Simulation summary

| formula | space group | system | method | result | experiment |
|---|---|---|---|---|---|
| FeIrNiV | Pmmm | ε_biax = +0.5% in the (001) plane | PBEsol+DMFT | largest screened d-shell local moment in the paramagnetic phase 1.017 Bohr magnetons; maximum short-time (τ = 0) d-shell moment 2.032 Bohr magnetons; effective mass enhancement 1.993 | - |
| HgSSeZn | P3m1 | ε_biax = -4.5% in the (10-10) plane | hybrid DFT (HSE06) | calculated band gap 1.19 eV | - |
| SnZn3S2Se2 | Cmm2 | - | hybrid DFT (HSE06) | calculated band gap 0.99 eV | - |
| AgCo2Cu | P4mm | - | EAM (force field) | G_VRH 44.53 GPa; VRH Young's modulus 120.3 GPa; C11 201.9 GPa; C12 76.36 GPa; C13 122.9 GPa; C33 166.6 GPa | - |
| Cu2NbTi3 | P4/mmm | - | PET-MAD-S 1.6 (machine-learned potential) | E_form -0.03 eV/atom | - |
| AlGa2N3 | Cm | - | HSE06@PBE | calculated smallest valence-to-conduction band gap at the same k-point 3.893 eV | AlGa2N3 (alloy, P63mc): band gap 4.09 eV (film, photoluminescence peak) |
| CrMn2Rh12W | I4/mmm | - | DFT (r2SCAN) | magnetization M 0.55 μ_B/atom | - |
| C2Hf3MoN2 | R-3m | - | DFT (PBEsol) | E_form -1.28 eV/atom | - |